crystal	space group	method	atomic volume [Å^3/atom]	measured
Tl3CrO3	P63/m	r2SCAN	21.7	-
NaMnF4	No. 12	r2SCAN	12.9	NaMnF4 (P21/c): volume = 12.78 Å³/atom (diffraction)
iron selenide	No. 62	r2SCAN	17.1	FeSe (P4/nmm): volume = 19.65 Å³/atom (293 K, diffraction)
MgCdS2	No. 122	HSEsol	23.4	-
KCrPO4	No. 15	PBEsol	13.8	-
K2V4O11	No. 5	r2SCAN	16.6	-
BaCa2Cd5Zn	No. 12	r2SCAN	27.1	-
chromium(III) fluoride	No. 70	r2SCAN+U	12.2	-
GdPdAs	No. 186	r2SCAN	20.4	-
Rb2AuICl3	Cmmm	r2SCAN+rVV10	32.6	-
Sr2CoCrO5	No. 46	r2SCAN+U	13.9	-
Ti2N2BrCl	No. 25	r2SCAN+D3	17.4	-
HfNiB	No. 62	r2SCAN	11.9	-
potassium hexachloropalladate(IV)	No. 128	PBE	27.7	K2PdCl6 (Fm-3m): volume = 24.86 Å³/atom (diffraction)
Ba4SrTl2Bi	I4/mcm	PBEsol	39.9	-
sodium manganese dioxide	No. 8	r2SCAN+U	10.9	NaMnO2 (C2/m): volume = 10.70 Å³/atom (diffraction)